First-principles data

* ordered Cd0.5Zn0.5Se in R3m: DFT-PBE volume 26.5 Å³ per atom
* Y2Mn2S7 in Fd-3m, alternating spin-up and spin-down (001) planes: DFT-PBEsol calculated band gap 0.00 eV
* FeAgGa2 in Amm2: MACE-MPA-0 (machine-learned potential) bulk modulus 87 GPa
* LiTaO3 in R-3c, at 4 GPa: DFT (r2SCAN) (remark: doubtful) hole mass (harmonic mean over directions) 0.765 m_e
* ordered Sn0.375Ge0.625 in Cm, +6.75% shear deformation between [010] and [100]: DFT (r2SCAN) mean distance to the nearest neighbour 2.553 Å, shortest distance from Sn to its first shell of neighbours 2.598 Å, longest distance from Sn to its first shell of neighbours 2.741 Å
* cubic double perovskite Sr2MgWO6, biaxially strained by +3.6% in the (001) plane: PET-MAD-S 1.6 (machine-learned potential) volume 13.0 Å³ per atom
* Sn3S5Se in Cm: PET-OMat-S+D3(BJ) (machine-learned potential) shear modulus (Hill average) 19.43 GPa, Young's modulus (Hill average) 49.14 GPa, Poisson's ratio (Hill average) 0.265
* ilmenite-type MnSnO3: LDA+U net moment 0.00 μB per atom
* CdSn3O4, two-dimensional (2D) nanosheet, uniaxial strain εyy = -2%, y in-plane and ⊥ shortest lattice vector: DFT-PBEsol energy relative to the unstrained cell 3.432 meV/atom, uniaxial stress, positive in tension -1.327 N/m
* bct Sn in I4/mmm, biaxially strained by +1.2% in the (110) plane: LAK volume 30.0 Å³ per atom [experiment: unstrained Sn (I4/mmm): volume 29.51 Å³/atom (diffraction)]
* WSO6, two-dimensional (2D) nanosheet: DFT-PBEsol calculated band gap 0.00 eV
* Rh3Ag3Sb2 in P4mm: DFT-PBEsol volume 16.7 Å³ per atom
* ordered Sc0.5In0.25Al0.25N in Pmmm, biaxially strained by -0.75% in the (001) plane: DFT-PBE longest distance from N to its first shell of neighbours 2.365 Å, strain normal to the (001) plane 0.362 %
* B3PAsSb in P3m1: DFT-PBE transverse speed of sound in a polycrystal 4.771 km/s, elastic Debye temperature 637.7 K
* ordered In0.5Al0.5Sb in R3m, +6.75% shear deformation between [11-20] and [0001]: DFT-PBE energy relative to the unstrained cell 9.879 meV/atom, shear stress 1.404 GPa
* anatase TiO2 in I41/amd: DFT (r2SCAN) shear modulus (Hill average) 62.08 GPa, Young's modulus (Hill average) 168.7 GPa, energy relative to the C2/m structure -1.60 meV/atom, Poisson's ratio (Hill average) 0.359, longitudinal speed of sound in a polycrystal 8.529 km/s [experiment: TiO2 (phase not stated): Young's modulus 283 GPa (298 K, isotropic average from single-crystal elastic constants), Poisson's ratio 0.28 (polycrystal, 298 K), longitudinal speed of sound 9.15 km/s (298 K); TiO2 (rutile, P42/mnm): shear modulus 110 GPa (298 K)]
* Ge2SiN4 in Pm, +3.6% shear strain between [001] and [010]: DFT-PBE calculated smallest direct gap 3.036 eV
* VAsCl in P3m1, biaxially strained by +2% in the (0001) plane: PBE+D3(BJ) density of states within about 0.2 eV of the Fermi level 0.695 states/eV per atom, spin polarisation near the Fermi level 0.91 %, largest spin moment on one atom 0.446 μB, energy relative to the unstrained cell 6.379 meV/atom, mean in-plane stress, positive in tension 3.030 GPa
* LaYAl2O6 in I-42m, under uniaxial strain of -0.8% in the [100] direction: hybrid DFT (HSE06) calculated smallest direct gap 5.149 eV
* CaFBr in P4/nmm, in the CaFCl lattice: DFT-PBEsol static permittivity 8.5
* ordered Mg0.5Cd0.5O in P3m1: DFT (r2SCAN) density 5.002 g/cm³, mean distance to the nearest neighbour 2.023 Å, lattice constant a 3.394 Å, lattice constant c 5.615 Å, mean distance from the Cd site to its 4 nearest neighbours 2.171 Å
* InTe, two-dimensional (2D) nanosheet, biaxially strained in plane by -1%: HSE03 calculated band gap 2.03 eV
* ScSn2VO6 in P4/mmm: DFT (r2SCAN) calculated band gap 0.00 eV
* Bi4PO4Cl in C2/m: MACE-MPA-0 (machine-learned potential) lowest optical phonon at the zone centre (negative if imaginary) -51.02 cm⁻¹
* ordered Na0.5Li0.5NbO3 in R3, +3% shear deformation between [0001] and [11-20]: HSE06@PBE calculated band gap 5.96 eV
* Li4GeCO6 in C2, under 16 GPa: SevenNet-l3i5 (machine-learned potential) volume 8.6 Å³ per atom
* PdAuSn8 in C222, biaxially strained by -1.5% in the (001) plane: DFT-PBEsol volume 23.6 Å³ per atom
* CdZn2Ga2O6 in R3m: DFT-PBE (remark: doubtful: it includes the strain energy of another functional's geometry) energy of formation -1.50 eV per atom
* Nb6As5P in C2, biaxially strained by +3% in the (001) plane: DFT (r2SCAN) volume 18.3 Å³ per atom
* PrAu2Cd in Fm-3m, biaxially strained by +2.25% in the (001) plane: DFT-PBEsol (remark: not the ground state) density of states within about 0.2 eV of the Fermi level 2.625 states/eV per atom, mean Fermi velocity 1.373 10⁵ m/s, spin polarisation near the Fermi level 75.71 %, largest spin moment on one atom 1.981 μB, energy relative to the unstrained cell 2.979 meV/atom, mean in-plane stress, positive in tension 1.744 GPa
* BaZnCO3F2 in P63/m, biaxially strained by -1.5% in the (10-10) plane: PET-OMat-S (machine-learned potential) volume 13.0 Å³ per atom [experiment: unstrained BaZnCO3F2 (P63/m): volume 12.56 Å³/atom (diffraction)]
* K2OsF5Br in I4mm: DFT-PBE (remark: doubtful) mean distance from the F site to its first shell of neighbours 1.962 Å